Calculated properties

monoclinic C13H9BrN4 (space group Cc) was studied in HSE06 hybrid DFT, where its computed least direct gap equals 3.76 eV and its computed band gap with spin-orbit coupling equals 3.75 eV.
CsBa2At5 (space group Immm) was studied in r2SCAN+rVV10, where its computed least direct gap equals 2.90 eV, its computed band gap with spin-orbit coupling equals 2.20 eV and its computed least direct gap with spin-orbit coupling equals 2.20 eV.
Within HSE06 hybrid DFT, cubic FeAgFr2F6 (space group Fm-3m) is found to have a computed least direct gap of 4.04 eV and a computed band gap with spin-orbit coupling of 3.97 eV.
Within HSE06 hybrid DFT, triclinic C14H16N2O3 (space group P-1) is found to have a computed least direct gap of 3.40 eV and a computed band gap with spin-orbit coupling of 3.38 eV.
Ge3O4 (space group P42/mbc) was studied in GW (G₀W₀@r2SCAN), where its computed least direct gap equals 3.96 eV, its quasiparticle weight at valence top equals 0.79, its quasiparticle weight at conduction bottom equals 0.82, its computed band gap with spin-orbit coupling equals 3.93 eV and its computed least direct gap with spin-orbit coupling equals 3.95 eV.
rhombohedral Mg3Li2GeSi (space group R3m) was studied in HSE06 hybrid DFT, where its computed least direct gap equals 1.13 eV and its computed band gap with spin-orbit coupling equals 0.34 eV.
orthorhombic TlK4Br5 (space group Immm) was studied in HSE06 hybrid DFT, where its computed least direct gap equals 4.47 eV, its computed band gap with spin-orbit coupling equals 3.97 eV and its computed least direct gap with spin-orbit coupling equals 4.00 eV.
tetragonal BiBa4Te2Cl (space group I4/mmm) was studied in HSE06 hybrid DFT, where its computed least direct gap equals 1.01 eV, its computed band gap with spin-orbit coupling equals 0.54 eV and its computed least direct gap with spin-orbit coupling equals 0.55 eV.
Within HSE06 hybrid DFT, monoclinic MnPbNaBr5 (space group C2/c) is found to have a computed least direct gap of 4.10 eV and a computed band gap with spin-orbit coupling of 3.39 eV.
Within HSE06 hybrid DFT, triclinic SnAg2BaTe3S (space group P1) is found to have a computed least direct gap of 0.78 eV, a computed band gap with spin-orbit coupling of 0.79 eV and a computed least direct gap with spin-orbit coupling of 0.79 eV.
triclinic Li3Cr2P2O8F2 (space group P-1) was studied in HSE06 hybrid DFT, where its computed least direct gap equals 2.71 eV.
Within HSE06 hybrid DFT, tetragonal Ba4RbP3O (space group I4/mcm) is found to have a computed least direct gap of 1.99 eV and a computed band gap with spin-orbit coupling of 1.83 eV.
Within HSE06 hybrid DFT, triclinic Ni2Mn3NbP6O24 (space group P1) is found to have a computed least direct gap of 2.67 eV.
triclinic C12H18Cl3NO2Si2Ti (space group P-1) was studied in HSE06 hybrid DFT, where its computed least direct gap equals 3.00 eV and its computed band gap with spin-orbit coupling equals 3.00 eV.
tetragonal Th2SbON (space group I-4m2) was studied in HSE06 hybrid DFT, where its computed least direct gap equals 1.02 eV, its computed band gap with spin-orbit coupling equals 0.71 eV and its computed least direct gap with spin-orbit coupling equals 0.71 eV.
triclinic TaTiSbO6 (space group P-1) was studied in HSE06 hybrid DFT, where its computed least direct gap equals 3.76 eV, its computed band gap with spin-orbit coupling equals 3.67 eV and its computed least direct gap with spin-orbit coupling equals 3.75 eV.
tetragonal MgSrF4 (space group I41/a) was studied in HSE06 hybrid DFT, where its computed least direct gap equals 9.06 eV and its computed band gap with spin-orbit coupling equals 9.06 eV.
monoclinic AgCsCl4 (space group C2/c) was studied in HSE06 hybrid DFT, where its computed least direct gap equals 2.19 eV and its computed band gap with spin-orbit coupling equals 2.12 eV.
CdSnSCl2 (space group Cmcm) was studied in HSE06 hybrid DFT, where its computed least direct gap equals 3.35 eV, its computed band gap with spin-orbit coupling equals 3.28 eV and its computed least direct gap with spin-orbit coupling equals 3.32 eV. When CdSnSCl2 (orthorhombic) is measured, the band gap is 2.87 eV.
Within HSE06 hybrid DFT, C12H21NO2 (space group Cc) is found to have a computed least direct gap of 7.21 eV and a computed band gap with spin-orbit coupling of 7.21 eV.
Within r2SCAN+rVV10, orthorhombic AgRbTe (space group Pmma) is found to have a computed least direct gap of 1.55 eV and a computed band gap with spin-orbit coupling of 1.51 eV.
Bi2Sn2Te5 (space group P-3m1) was studied in HSE06 hybrid DFT, where its computed least direct gap equals 0.70 eV and its computed band gap with spin-orbit coupling equals 0.00 eV.
Within HSE06 hybrid DFT, tetragonal GaIn3Sb4 (space group I-42m) is found to have a computed least direct gap of 0.43 eV, a computed band gap with spin-orbit coupling of 0.17 eV and a computed least direct gap with spin-orbit coupling of 0.17 eV.
tetragonal GdCeO2I2 (space group P4mm) was studied in r2SCAN+rVV10, where its computed least direct gap equals 0.77 eV and its computed band gap with spin-orbit coupling equals 0.69 eV.
monoclinic TiBaS3 (space group P21/m) was studied in HSE06 hybrid DFT, where its computed least direct gap equals 1.89 eV and its computed band gap with spin-orbit coupling equals 1.82 eV. As measured, TiBaS3 (hexagonal, P63cm) has a band gap of 0.3 eV (approximate value). As measured, TiBaS3 (quasi-1D hexagonal, P63cm) has a band gap of 0.28 eV (optical absorption).
Within r2SCAN meta-GGA, monoclinic La2OC2N4 (space group C2/c) is found to have a computed least direct gap of 3.87 eV.
Within HSE06 hybrid DFT, KBa2WO6 (space group P21/c) is found to have a computed least direct gap of 0.79 eV.
NaScSiO4 (space group Pnma) was studied in r2SCAN meta-GGA, where its computed least direct gap equals 5.17 eV.
monoclinic Re2RbO2F9 (space group P2/c) was studied in HSE06 hybrid DFT, where its computed least direct gap equals 3.19 eV.
monoclinic K2B2S7 (space group C2/c) was studied in HSE06 hybrid DFT, where its computed least direct gap equals 3.84 eV and its computed band gap with spin-orbit coupling equals 3.73 eV.
Within r2SCAN meta-GGA, La3SiO2N3 (space group Fmm2) is found to have a computed least direct gap of 1.85 eV.
Within GW (G₀W₀@r2SCAN), orthorhombic Pd3Na2O4 (space group Immm) is found to have a computed least direct gap of 1.47 eV, a quasiparticle weight at valence top of 0.71, a quasiparticle weight at conduction bottom of 0.70, a computed band gap with spin-orbit coupling of 1.47 eV and a computed least direct gap with spin-orbit coupling of 1.47 eV.